Calculated properties

compound  symmetry  system  method  remark  result  lab value
CuGaSe2  P3m1  -  LDA (VWN)  -  density of states N(E) averaged over approximately EF ± 0.2 eV 0.184 states/eV per atom  -
TaTi2N3  Amm2  -  r2SCAN meta-GGA  -  ρ(300 K) 76 μΩ·cm  -
Zr3NbC4  Pmmm, No. 47  -  MACE-MPA-0 (machine-learned potential)  without LO-TO splitting  highest optical phonon frequency at Γ 657 1/cm  -
alpha-PbO  P4/nmm  +3% uniaxial strain along [001]  r2SCAN+rVV10  -  minimum optical phonon frequency ω_min at the Γ point (imaginary modes negative) 84.93 1/cm  -
AlMo  P4/mmm, No. 123  -  AM05  without LO-TO splitting  highest optical phonon frequency at Γ 346 1/cm  -
CuY2Mg  P4mm, No. 99  on the lattice of MgY2Ag  WC  -  density of states N(E) averaged over approximately EF ± 0.2 eV 1.300 states/eV per atom; Fermi velocity averaged over the Fermi surface 2.673 10⁵ m/s; maximum local spin moment 0.000 μ_B  -
Ga3Ni2Sr  P6/mmm, No. 191  -  MS0  -  E_form -0.4 eV/atom  -
tetragonal TiPbO3  P4mm, No. 99  -  DFT-LDA  -  mean electronic dielectric constant ε∞ 6.574; mean long-wavelength refractive index 2.564; extraordinary minus ordinary refractive index -0.094  electronic permittivity = 7 (300 K), refractive index = 2.668 (ceramic, at 633 nm, 300 K, ellipsometry)